Simulation summary

AlB₂N₂P (I4̄m2), -3% uniaxial strain parallel to [110] by PBEsol (remark: doubtful) -> lattice thermal conductivity along the c axis at 300 K 72.32 W/(m K)
Ga₂AlBP₄ (R3m) by r2SCAN (remark: doubtful) -> lattice thermal conductivity along the c axis at 300 K 15.88 W/(m K)
Ag₂CuPS₄ (I4̄) by r2SCAN (remark: doubtful) -> lattice thermal conductivity along the c axis at 300 K 0.378 W/(m K)
GeSi₂ (I4₁/amd), at 1.5 GPa by r2SCAN (remark: doubtful: two programs disagree under PBEsol) -> lattice thermal conductivity along the c axis at 300 K 55.36 W/(m K)
CuIn₂AsSe₂ (I4̄m2) by PBEsol (remark: doubtful) -> lattice thermal conductivity along the c axis at 300 K 6.117 W/(m K)
ZnTe (zinc telluride) (R3̄m) by r2SCAN+D3(BJ) (remark: doubtful: two programs disagree under rev-vdW-DF2) -> lattice thermal conductivity along the c axis at 300 K 1.136 W/(m K) [observed: ZnTe (F-43m): thermal conductivity = 18 W/(m K) (300 K)]
LiYOS (P4/nmm) by r2SCAN (remark: doubtful: two programs disagree under PBEsol) -> lattice thermal conductivity along the c axis at 300 K 3.591 W/(m K)
MgCdC₂N₄ (R3̄m), 1/1 superlattice by PBEsol (remark: doubtful: two programs disagree under PBEsol) -> lattice thermal conductivity along the c axis at 300 K 6.538 W/(m K)
Mg4CdZnO6 (P-3m1), -1.6% uniaxial strain along [0001] by r2SCAN (remark: doubtful: the k-mesh, or the interpolation on it, may be too coarse) -> lattice thermal conductivity along the c axis at 300 K 7.288 W/(m K)
β-GaS (P63/mmc), started as P63/mmc by r2SCAN+D3(BJ) (remark: doubtful: two programs disagree under rev-vdW-DF2) -> lattice thermal conductivity along the c axis at 300 K 1.833 W/(m K) [observed: thermal conductivity = 10 W/(m K) (single crystal, in the basal plane, 295 K, steady-state heat flow)]
CdZn₇Te₈ (P3m1) by r2SCAN (remark: doubtful) -> lattice thermal conductivity along the c axis at 300 K 5.989 W/(m K)
Ga₂Al₂AsBi₃ (P3m1) by PBEsol (remark: doubtful; metallic, and in good metals electrons carry most of the heat; the lattice part leaves out scattering by electrons, so may be too high) -> lattice thermal conductivity along the c axis at 300 K 4.842 W/(m K)
Sc2GaAl3N6 (P3m1) by r2SCAN (remark: doubtful) -> lattice thermal conductivity along the c axis at 300 K 8.356 W/(m K)
Mg₂Zn₃S₃Te₂ (R3m) by r2SCAN (remark: doubtful) -> lattice thermal conductivity along the c axis at 300 K 3.734 W/(m K)
Ga₂Al₂PSb₃ (P3m1) by r2SCAN (remark: doubtful) -> lattice thermal conductivity along the c axis at 300 K 13.99 W/(m K)
SnSi4C5 (P3m1) by PBEsol (remark: doubtful) -> lattice thermal conductivity along the c axis at 300 K 53.58 W/(m K)
Ga7AlAs7Bi (R3m) by PBEsol (remark: doubtful; metallic, and in good metals electrons carry most of the heat; the lattice part leaves out scattering by electrons, so may be too high) -> lattice thermal conductivity along the c axis at 300 K 1.875 W/(m K)
Ba₂MgB₂O₆ (R3̄m) by PBEsol (remark: doubtful) -> lattice thermal conductivity along the c axis at 300 K 2.150 W/(m K)
Mg₃BN₃ (magnesium boron nitride) (P4/mmm), (001) in-plane biaxial strain of -2% by PBEsol (remark: doubtful: two programs disagree under PBEsol) -> lattice thermal conductivity along the c axis at 300 K 14.79 W/(m K)
B₄CO₄ (I4̄) by r2SCAN (remark: doubtful: two programs disagree under PBEsol) -> lattice thermal conductivity along the c axis at 300 K 126.0 W/(m K)
HgAlPSe (R3m) by PBEsol (remark: doubtful: two programs disagree under PBEsol) -> lattice thermal conductivity along the c axis at 300 K 1.923 W/(m K), mean lattice thermal conductivity at 300 K with a single isotope of each element 3.058 W/(m K)
In₄PAs₂Sb (R3m) by r2SCAN (remark: doubtful) -> lattice thermal conductivity along the c axis at 300 K 10.35 W/(m K)
Mg2SeI2 (P-3m1) by rev-vdW-DF2 (remark: doubtful) -> lattice thermal conductivity along the c axis at 300 K 0.624 W/(m K)
MgHgSn₂As₄ (I4̄) by r2SCAN (remark: doubtful) -> lattice thermal conductivity along the c axis at 300 K 2.553 W/(m K)
BaTa₂O₆ (barium metatantalate) (P4/mmm) by r2SCAN (remark: doubtful: two programs disagree under PBEsol) -> lattice thermal conductivity along the c axis at 300 K 3.179 W/(m K), birefringence (extraordinary less ordinary index) -0.029
SrAl₂C₂ (P3̄m1) by r2SCAN (remark: doubtful) -> lattice thermal conductivity along the c axis at 300 K 14.66 W/(m K)
MgHgTe₂ (P4̄m2) by PBEsol (remark: doubtful: two programs disagree under PBEsol) -> lattice thermal conductivity along the c axis at 300 K 1.280 W/(m K)
Al₃PAs₂ (I4̄m2) by PBEsol (remark: doubtful: two programs disagree under PBEsol) -> lattice thermal conductivity along the c axis at 300 K 37.02 W/(m K)
ZnAlAsSe (R3m) by r2SCAN (remark: doubtful) -> lattice thermal conductivity along the c axis at 300 K 16.44 W/(m K)
Al₃B₂P₅ (R3m) by PET-MAD-S 1.6 (machine-learned potential) (remark: doubtful: the k-mesh, or the interpolation on it, may be too coarse) -> lattice thermal conductivity along the c axis at 300 K 35.09 W/(m K)
SnSi₃ (P4̄m2) by PBEsol (remark: doubtful) -> lattice thermal conductivity along the c axis at 300 K 39.55 W/(m K)
La₂CF₂ (P3̄m1) by r2SCAN (remark: doubtful) -> lattice thermal conductivity along the c axis at 300 K 2.252 W/(m K)